## InGa3N4 in P3m1, temperature: 300
Boltzmann equation in PET-MAD, on a structure that the potential relaxed and DFT didn't results
average lattice thermal conductivity at room temperature from the Boltzmann transport equation with a machine-learned potential: 83.50 W/(m K)
lattice contribution to the thermal conductivity at room temperature, maximum over all directions (Boltzmann transport, machine-learnt potential): 96.20 W/(m K)
κL along the lowest-κ direction at room temperature (MLIP, BTE): 58.11 W/(m K)
lattice thermal conductivity anisotropy ratio κ_max/κ_min at room temperature (BTE, machine-learned potential): 1.66
average lattice thermal conductivity without isotope scattering at room temperature from the Boltzmann transport equation with a machine-learned interatomic potential: 93.22 W/(m K)
mean relative phonon linewidth at room temperature (BTE, machine-learning potential): 0.30 %
measured: In0.25Ga0.75N (alloy, P63mc): thermal conductivity 2.8 W/(m K) (film, 608 nm, 295 K, time-domain thermoreflectance)

## (2 1 1)-oriented Ba2CrOsO6 surface in Fm-3m
r²SCAN results
valence band maximum below the vacuum level: 3.93 eV

## K2NaInBi2 in Ibam
r²SCAN+rVV10 results
crystallographic density Dx: 4.94 g/cm³
signed distance to the hull of all other phases (positive above): -37 meV per atom
crystal binding energy relative to isolated atoms: 2.30 eV per atom

## (3 1 0)-oriented LiDy2Rh surface in Fm-3m
GGA-PBEsol results
E_vac − EF: 3.08 eV